Computed values

* ordered Ga0.6Al0.4P0.6Sb0.4 (R3m): PET-OMat-S (machine-learned potential) B0 60 GPa
* ordered Hf0.5Ti0.5O2 (I-4m2), at 10 GPa: HSE calculated bandgap energy 3.74 eV; vs experiment: Hf0.5Ti0.5O2 (orthorhombic, Pbcn): optical gap 3.42 eV (film, annealed, indirect allowed transition, XPS Hf:Ti 0.38:0.62, optical absorption)
* ordered Sn0.2Si0.8 (C2), on the lattice of GeSi4: GGA-PBEsol average distance from each atom to its closest neighbor 2.329 Å, avg. NN distance at the Sn site (4 neighbors) 2.505 Å
* ordered Sc0.5In0.5N (Pm), +3% uniaxial strain along [100]: GGA-PBE calculated direct gap Eg,dir 1.509 eV
* HfZrTi2O8 (Cm), +2.25% shear strain between [010] and [100]: GGA-PBE (remark: doubtful) electron effective mass m* 1.98 mₑ
* InSbS3, two-dimensional crystal: GGA-PBE EA 4.58 eV
* ordered CdSe0.5S0.5 (P-4m2): CHGNet 0.3.0+D3(BJ) (machine-learned potential) average volume per atom 26.9 Å^3/atom
* B2NAs (R3m): GGA-PBEsol ΔEf 0.07 eV per atom
* zinc-blende ZnS, +1% biaxial strain in the (001) plane: GGA-PBE (remark: without LO-TO splitting) maximum zone-center phonon frequency (no LO-TO splitting) 260 cm-1; vs experiment: unstrained ZnS (F-43m): highest zone-centre phonon 277 cm⁻¹ (Raman scattering at room temperature)
* delafossite CuInO2 (R-3m): PET-OMAD-S (machine-learned potential) frequency of the lowest Γ-point optical mode (negative values denote imaginary frequencies) 117.8 cm-1
* HfSSe (P3m1), +1.5% biaxial strain in the (0001) plane: DFT-LDA strain energy 4.814 meV per atom, mean in-plane stress σ∥ (positive = tensile) 2.279 GPa
* CrMn5GaGe (Amm2), +1.8% shear strain between [001] and [010]: GGA-PBE (remark: doubtful) net magnetic moment μ 0.82 μB per atom